## K3GeSe3 (C2/m), -3.6% biaxial strain in the (010) plane
r2SCAN meta-GGA results
longest distance from Se to its first shell of neighbours: 2.361 Å
strain normal to the (010) plane: 2.821 %

## scandium(III) selenide (C2/m)
DFT-LDA results
lowest optical phonon at the zone centre (negative if imaginary): 61.35 cm⁻¹

## Li<sub>3</sub>WO<sub>3</sub>F<sub>3</sub> (R3)
r2SCAN meta-GGA results
volume: 10.2 Å³/atom

## ordered Sn<sub>0.125</sub>Ge<sub>0.625</sub>Si<sub>0.25</sub> (Cmm2), biaxial ε<sub>∥</sub> = +3%, (001) plane
HISS+SOC results
remark: doubtful
theoretical band gap: 0.40 eV

## Ga<sub>5</sub>AlN<sub>6</sub> (P3m1)
PET-OMAD-S+D3(BJ) (machine-learned potential) results
formation energy: -0.82 eV/atom

## ordered Sn<sub>0.375</sub>Si<sub>0.125</sub>Ge<sub>0.5</sub> (Amm2)
optB88-vdW results
volume: 28.6 Å³/atom

## LaYS<sub>2</sub> (R-3m)
r2SCAN meta-GGA results
formation energy: -2.39 eV/atom

## La2AlTe (P4/mmm)
DFT-LDA results
volume: 31.3 Å³/atom

## AlB2-type HfB2 (P6/mmm), -1.5% uniaxial strain along [11-20]
MN12-SX results
density of states within about 0.2 eV of the Fermi level: 0.082 states/eV per atom

## PdPtNi<sub>2</sub>GeSi (P4mm)
HSE06 hybrid DFT results
volume: 12.9 Å³/atom

## NbCrC<sub>2</sub> (P4/mmm)
RPA@PBEsol results
remark: doubtful: it includes the strain energy of another functional's geometry
energy of mixing from NbC and CrC in the Fm-3m structure: 82.94 meV/atom

## Zr<sub>3</sub>HfTi<sub>2</sub>Ge<sub>2</sub>Si (Amm2)
GGA-PBEsol results
bulk modulus: 140 GPa

## D019 MoIr<sub>3</sub>
SevenNet-0 (machine-learned potential) results
formation energy: -0.37 eV/atom

## rock-salt SrS (Fm-3m)
r2SCAN meta-GGA results
volume: 27.6 Å³/atom
experiment: volume = 27.14 Å³/atom (diffraction)

## ZnPtSb (F-43m)
HSE06 hybrid DFT results
lowest optical phonon at the zone centre (negative if imaginary): 130.3 cm⁻¹

## LaTlSSe (P-6m2)
r2SCAN+rVV10 results
theoretical smallest direct gap: 2.494 eV

## Al<sub>3</sub>AsSb<sub>2</sub> (P6<sub>3</sub>mc)
GGA-PBEsol results
formation energy: -0.19 eV/atom

## GePb<sub>3</sub>C<sub>3</sub>Sn (Pmm2)
HSE06 hybrid DFT results
theoretical band gap: 0.00 eV

## Mg<sub>2</sub>LaHgP<sub>3</sub> (P6<sub>3</sub>/mmc)
PET-MAD-S 1.6 (machine-learned potential) results
bulk modulus: 60 GPa

## LaScGe<sub>2</sub> (Amm2)
r2SCAN meta-GGA results
electron-phonon coupling constant λ: 0.666
electrons' mean free path at 300 K: 2.981 nm

## Sc<sub>2</sub>Si<sub>4</sub>O<sub>11</sub> (P-1)
rVV10 results
shear modulus (Hill average): 29.27 GPa
Young's modulus (Hill average): 76.45 GPa
Poisson's ratio (Hill average): 0.306

## Rb<sub>4</sub>HCl<sub>2</sub>Br (P2/m)
r2SCAN meta-GGA results
lowest optical phonon at the zone centre (negative if imaginary): 36.20 cm⁻¹

## KHBr<sub>2</sub> (R-3m), -3.6% [1-100] uniaxial strain, lateral dimensions fixed
HSE06 hybrid DFT results
mean distance to the nearest neighbour: 2.094 Å
shortest distance from Br to its first shell of neighbours: 1.691 Å
longest distance from Br to its first shell of neighbours: 1.691 Å

## Rb<sub>4</sub>MgP<sub>2</sub> (R-3m)
revTPSS results
remark: doubtful: it includes the strain energy of another functional's geometry
formation energy: -0.33 eV/atom